We ran DFT-HSE06 on the (100) surface of LaBiO2Te [I4mm] (4.0 Å film) and found that its ionization potential is 4.78 eV. When a neutral Cl vacancy in rock-salt NaCl [Fm-3m] (32-atom cell) is calculated with DFT-PBEsol, the M<sub>tot</sub> per cell is 1 μ_B and the maximum site-projected spin moment is 0.012 μ_B. When a neutral vacant N site (site 1 of 4) in tetragonal W<sub>3</sub>V<sub>3</sub>N<sub>4</sub> [P4mm, tetragonal] (pure-element reservoirs, 40-atom supercell) is calculated with DFT-r2SCAN, the energy of formation is 2.12 eV. When a Sb atom occupying a S lattice site (5-fold site) in tetragonal NpS<sub>2</sub> [P4/nmm, tetragonal] (with 12.5% antimony) is calculated with DFT-r2SCAN, the density of electronic states g(E) within roughly 0.4 eV on either side of the Fermi level is 0.672 states/eV per atom, the spin polarization around the Fermi energy is 44.14 %, the M<sub>tot</sub> per cell is 12.26 μ_B and the maximum site-projected spin moment is 3.293 μ_B. When a neutral N interstitial in orthorhombic Zn<sub>5</sub>Au<sub>2</sub>Ca [Immm, orthorhombic] (periodic cell with 24 atoms) is calculated with DFT-PBEsol, the density of electronic states g(E) within roughly 0.4 eV on either side of the Fermi level is 0.349 states/eV per atom. When the (110) surface of Ti4MoIr5 [P4/mmm] (6.1 Å film) is calculated with DFT-HSE06 (remark: doubtful: it includes the strain energy of another functional's geometry), the surface formation energy is 2.72 J/m^2. We ran PET-OMAD-S (machine-learned potential) on neutral Ta on the Zr site in orthorhombic Ta<sub>2</sub>ZrN<sub>4</sub> [Cmcm, orthorhombic] (pure-element reservoirs, 42-atom supercell) and found that its energy of formation is 2.04 eV. When Br substituting for O (next to 1 Ge and 2 Si) in GeSiO4 [Cmmm] (1 in 16) is calculated with DFT-r2SCAN, the lattice parameter along the a axis is 5.994 Å, the cell parameter along the b axis is 7.090 Å, the cell parameter along the c axis is 2.830 Å, the doped-site bond distance d<sub>avg</sub>, averaged over the 3 nearest neighbours is 2.447 Å and the per-atom volume change ΔV/V<sub>0</sub> is 17.52 %. We ran DFT (LDA) on monoclinic Al<sub>3</sub>Mn<sub>2</sub>Si<sub>2</sub> [Cm, monoclinic] and found that its density of electronic states g(E) within roughly 0.4 eV on either side of the Fermi level is 0.565 states/eV per atom and its maximum site-projected spin moment is 0.000 μ_B. We ran DFT-PBEsol on B substituting for C in SrCO3 [Ama2] (1 in 6) and found that its M<sub>tot</sub> per cell is 1 μ_B and its maximum site-projected spin moment is 0.216 μ_B. When monoclinic IrRuCa<sub>2</sub>O<sub>6</sub> [C2/m, monoclinic] is calculated with MS2, the magnetization M is 0.29 μB/atom. When rhombohedral In<sub>4</sub>CdP<sub>4</sub>Se [R3m, rhombohedral] is calculated with DFT-PBEsol, the elastic Debye temperature θ<sub>D</sub> is 267.7 K. When the rhombohedral CdCN<sub>2</sub> (11-20) surface [R-3m, rhombohedral] (8.8 Å thin film) is calculated with DFT-HSE06, the avg. NN distance r<sub>NN</sub> is 1.485 Å, the height difference between the highest and lowest nuclei in the film is 7.107 Å and the min. internuclear distance is 1.220 Å. We ran DD-RSH-CAM on a neutral vacant Li site (site 6 of 6) in monoclinic TaLi<sub>3</sub>O<sub>4</sub> [P2/c, monoclinic] (periodic cell with 48 atoms) and found that its theoretical widest DOS gap near the Fermi level E<sub>F</sub> is 5.441 eV, its theoretical E<sub>gap</sub> (HOMO-LUMO) is 1.250 eV, its M<sub>tot</sub> per cell is 1 μ_B and its maximum site-projected spin moment is 0.415 μ_B. Measurements on undoped TaLi3O4 (alloy, Fm-3m) find a band gap of 4.65 eV. We ran optB88-vdW on a neutral Pd-on-In antisite in RhPd2In4 [I4/mmm] (28-atom cell, from the pure elements) (remark: doubtful: it includes the strain energy of another functional's geometry) and found that its energy of formation is -0.46 eV. When Al substituting for In in In2Ga2P3As [Amm2] (1 in 8) is calculated with PET-OMat-S (machine-learned potential), the substitutional energy is -0.75 eV. We ran HSE06+D3(BJ) on monoclinic Pt<sub>2</sub>ZrSe<sub>4</sub>Te<sub>2</sub> [Cm, monoclinic] and found that its theoretical minimum vertical band gap is 0.663 eV. We ran r2SCAN+SOC on HfMo11Ge4 [Immm] (close pair) and found that its density of electronic states g(E) within roughly 0.4 eV on either side of the Fermi level is 0.467 states/eV per atom. We ran N12 on the trigonal TlGeSbBr<sub>6</sub> (11-20) surface [P312, trigonal] (10.7 Å thin film) and found that its electron affinity (EA) is 3.81 eV. When hexagonal NbTiZr<sub>2</sub>N<sub>4</sub> [P-6m2, hexagonal] is calculated with PET-MAD-S 1.6 (machine-learned potential), the formation energy is -1.78 eV/atom. When a Br atom occupying a Te lattice site (site 2 of 3) in trigonal Pd<sub>2</sub>HfTe<sub>6</sub> [P-3m1, trigonal] (1-in-24 replacement) is calculated with rVV10, the density of electronic states g(E) within roughly 0.4 eV on either side of the Fermi level is 0.504 states/eV per atom. We ran DFT-PBEsol on neutral Zr on the Al site in monoclinic Sn<sub>2</sub>AlZr<sub>5</sub> [C2/c, monoclinic] (pure-element reservoirs, 32-atom supercell) and found that its energy of formation is 2.33 eV. We ran r2SCAN+SOC on the orthorhombic PdNb<sub>3</sub> (010) surface [Cmmm, orthorhombic] (8.7 Å thin film) and found that its density of electronic states g(E) within roughly 0.2 eV on either side of the Fermi level is 0.997 states/eV per atom. We ran DFT-PBEsol on orthorhombic Ni<sub>2</sub>Pr<sub>2</sub>ON<sub>3</sub> [Fmmm, orthorhombic] and found that its volume per atom is 11.5 Å3/atom.